Simulation summary

Crystal; Space group; Case; Functional; Remark; Result; measured
SnNbPb2O6; I4/m; -; PBEsol; -; volume 14 Å³/atom; -
AlVO4; I-4m2; +1% biaxial strain in the (100) plane; PBE; -; "energy relative to the unstrained cell 1.733 meV/atom; mean in-plane stress, positive in tension 3.063 GPa"; -
NiCu; Cmmm; -; PBE; -; energy of formation 0.1 eV/atom; -
bcc Cr; -; -; PBEsol; -; "density 7.734 g/cm³; mean distance to the nearest neighbour 2.439 Å; lattice constant a 2.816 Å; mean distance from the Cr site to its 8 nearest neighbours 2.439 Å"; density 7.19 g/cm³ (bcc, 293 K), a = 2.878 Å (bcc)
K3Cl2Br; P-6m2; P-6m2 order with 19% unlike pairs; LAK; -; calculated band gap 4.7 eV; -
Sn3GeO8; C2/m; +2% biaxial strain in the (001) plane; rigid-ion Morse (force field); -; volume 12 Å³/atom; -
ordered Hf0.5Ti0.5Si; P2_1/m; +1.6% biaxial strain in the (001) plane, other dimensions held; PBEsol; -; "mean distance to the nearest neighbour 2.549 Å; shortest distance from Ti to its first shell of neighbours 2.606 Å; longest distance from Ti to its first shell of neighbours 2.846 Å"; -
Sc2Se3; R-3m; -; LDA; -; "hole mass (harmonic mean over directions) 0.668 m_e; shear modulus (Hill average) 23.31 GPa; Young's modulus (Hill average) 58.32 GPa; elastic constant C11 111.0 GPa; elastic constant C12 27.04 GPa"; -
Hf2CS2; I4/mmm; -; LAK; -; density of states within about 0.2 eV of the Fermi level 0.058 states/eV per atom; -
ordered TiNiGe0.5Si1.5; Pm; +3% biaxial strain in the (001) plane; LDA; -; "density of states within about 0.2 eV of the Fermi level 0.618 states/eV per atom; energy relative to the unstrained cell 15.33 meV/atom; mean in-plane stress, positive in tension 5.810 GPa"; -
MoSnS4; P2/m; -; PET-MAD-S 1.6 (machine-learned potential); doubtful: it includes the strain energy of another functional's geometry; energy of formation -0.5 eV/atom; -
CaK2C2O6; R-3m; -1% biaxial strain in the (0001) plane; SCAN; -; volume 13 Å³/atom; unstrained CaK2C2O6 (R-3m): volume 13.80 Å³/atom (diffraction)
ZrTa2Mo3C6; P2/m; +1.6% biaxial strain in the (001) plane; PBEsol; -; volume 11 Å³/atom; -
ErP2; P6/mmm; -; MACE-MPA-0 (machine-learned potential); -; volume 18 Å³/atom; -
Mo3Fe3B; Fd-3m; -; PBE; -; energy of formation 0.0 eV/atom; -
InScO3; Pm-3m; -; r2SCAN; -; "density of states within about 0.2 eV of the Fermi level 0.408 states/eV per atom; shear modulus (Hill average) 45.81 GPa; Young's modulus (Hill average) 124.2 GPa; elastic constant C11 275.5 GPa; elastic constant C12 77.61 GPa; elastic constant C44 25.77 GPa"; -